EuCuGa3 [I4mm] by PBEsol (remark: not the ground state) -> lattice constant a 4.182 Å, lattice constant c 10.41 Å; vs experiment: a = 4.259, c = 10.69 Å (293 K, diffraction)
Fr5Br2I3 [C2/m] by HSE06 -> lattice constant a 18.21 Å, lattice constant b 5.497 Å, lattice constant c 13.49 Å, density 4.680 g/cm³, mean distance to the nearest neighbour 3.834 Å, β of the conventional cell 119.6 °